According to PW91, Ru₂B₃C (No. 31) (remark: doubtful: it includes the strain energy of another functional's geometry) has a ΔEf of 0.04 eV per atom.
According to PBE, B1 yttrium monoarsenide has a V/N of 24.7 Å^3/atom. Experimentally, it has a volume of 24.21 Å³/atom (diffraction).